Calculated properties

## VNbCO (R3m)
PBE results
lowest ω_opt(Γ) (< 0 if imaginary): 200.9 cm⁻¹

## ordered GaTe0.5Se0.5 (R3m)
PET-MAD-S 1.6+D3(BJ) (machine-learned potential) results
lowest ω_opt(Γ) (< 0 if imaginary): 51.33 cm⁻¹

## Sn6S3Se2Te (P2/m)
PBEsol results
atomic volume: 25.9 Å^3/atom

## TeSe11 (C2), +2.4% biaxial strain in the (001) plane
HSE06@PBE results
theoretical bandgap: 1.08 eV

## HfZr (P-6m2)
PBEsol results
density of states N(E) averaged over approximately E_F ± 0.2 eV: 0.908 states/eV per atom
average Fermi velocity: 3.290 10⁵ m/s
energy relative to the CuPt-type phase: -56.10 meV/atom

## NbMoN2 (P-6m2), +6.75% shear strain between [0001] and [1-100]
r2SCAN results
mean nearest-neighbour distance: 2.141 angstrom
d_min(Nb–first shell): 2.153 angstrom
longest Nb–X distance (X = first-shell neighbor): 2.306 angstrom

## spinel CoCr2O4 (Fd-3m)
PBEsol results
E_form: -1.65 eV/atom
experimental value: formation enthalpy -1438 kJ/mol (298 K)

## Ge3Hf3N8 (P-6)
PBE0 results
theoretical bandgap: 3.41 eV

## InGaO3 (Cm), +2% uniaxial strain along [001]
PBEsol results
remark: doubtful
orientationally averaged effective hole mass (harmonic average): 1.775 m₀

## BeNi (Pm-3m)
PBE results
density of states N(E) averaged over approximately E_F ± 0.2 eV: 0.493 states/eV per atom
average Fermi velocity: 4.499 10⁵ m/s
free-carrier plasma energy averaged over all directions: 6.473 eV
ρ × λ (directional average): 6.722 10⁻¹⁶ Ω m²

## Ru3Ni2 (P4/mmm)
vdW-DF-cx results
atomic volume: 12.3 Å^3/atom

## ordered MoS0.5Se1.5, nanosheet, +2% uniaxial strain in its plane, at right angles to a shortest lattice vector, other dimensions held
HSEsol results
remark: doubtful
ionization potential (IP): 5.81 eV

## ScBi2GaO6 (R-3), -2% biaxial strain in the (0001) plane
r2SCAN results
remark: doubtful
orientationally averaged effective hole mass (harmonic average): 1.638 m₀

## AlNO4 (P63mc)
SevenNet-l3i5 (machine-learned potential) results
atomic volume: 15.3 Å^3/atom

## InBN2 (Pmm2)
r2SCAN+rVV10 results
theoretical minimum direct band gap: 0.471 eV

## PbCdSSe (R3m), -1% uniaxial strain along [0001]
PBE results
theoretical minimum direct band gap: 0.862 eV

## CrFeCuGa (P4mm), at 16 GPa
LDA results
density of states N(E) averaged over approximately E_F ± 0.4 eV: 0.991 states/eV per atom
max. atomic spin moment m_s: 2.145 μB

## Pb2CuO2Cl2 (I4/mmm)
LDA results
density of states N(E) averaged over approximately E_F ± 0.2 eV: 0.158 states/eV per atom

## L12 TiPt3 (Pm-3m), -0.5% biaxial strain in the (110) plane
PBE results
atomic volume: 15.2 Å^3/atom
experimental value: unstrained TiPt3 (Pm-3m): volume 14.80 Å³/atom (diffraction)

## Fe6PtAg (P4/mmm)
vdW-DF-cx results
remark: doubtful: it includes the strain energy of another functional's geometry
E_form: 0.17 eV/atom

## V2MnCoAs2 (R3m), -4.5% biaxial strain in the (11-20) plane, other dimensions held
PET-OMat-S (machine-learned potential) results
lowest ω_opt(Γ) (< 0 if imaginary): 137.5 cm⁻¹

## Ti3PtSi4 (Pm), +1.6% biaxial strain in the (001) plane, other dimensions held
PBEsol results
mean nearest-neighbour distance: 2.499 angstrom
d_min(Si–first shell): 2.465 angstrom
longest Si–X distance (X = first-shell neighbor): 2.793 angstrom

## Hf2Ti3N5 (R-3m), +1% uniaxial strain along [0001]
PBEsol results
atomic volume: 10.2 Å^3/atom

## RbNa7Fe2O6 (C2/m)
r2SCAN results
max. atomic spin moment m_s: 3.530 μB

## NiCu (Cmmm)
PBEsol results
E_form: 0.07 eV/atom

## TaMoS2Se2 (P-6m2), -1% biaxial strain in the (0001) plane
PBE+D3(BJ) results
a-axis lattice constant: 3.252 angstrom
unit cell dimension c: 12.40 angstrom
density: 7.296 g/cm³
mean nearest-neighbour distance: 2.493 angstrom
d_min(Se–first shell): 2.564 angstrom
longest Se–X distance (X = first-shell neighbor): 2.564 angstrom

## TaPtAs2I2 (Pm)
LDA results
theoretical bandgap: 0.00 eV

## delafossite-type CuTaN2, -2% uniaxial strain along [1-100]
r2SCAN results
remark: doubtful
effective mass of electrons: 0.33 m₀

## Ge2Si3C3Sn2 (R3m)
LDA results
E_form: 0.35 eV/atom

## ScCd4 (I4/m)
r2SCAN results
electronic DOS g(E_F): 0.469 states/eV per atom

## HfVTe4 (P2/m)
r2SCAN results
density of states N(E) averaged over approximately E_F ± 0.2 eV: 0.344 states/eV per atom
spin polarization near the Fermi level: 44.87 %
max. atomic spin moment m_s: 1.777 μB

## Sr2ZrPbO6 (Amm2)
MACE-MPA-0+D3(BJ) (machine-learned potential) results
E_form: -2.65 eV/atom